Simulation summary

| Crystal | Space group | System | Theory | Calculated E_g^dir [eV] | measured |
|---|---|---|---|---|---|
| cubic LaAlO3 | Pm-3m | +1.5% shear strain between [110] and [001] | PBE0@PBE | 5.942 | unstrained LaAlO3 (R-3c): band gap = 5.6 eV (single crystal, optical measurement) |
| tetragonal Pb2CO3Br2 | #127 | P = 5 GPa | PBEsol | 2.667 | - |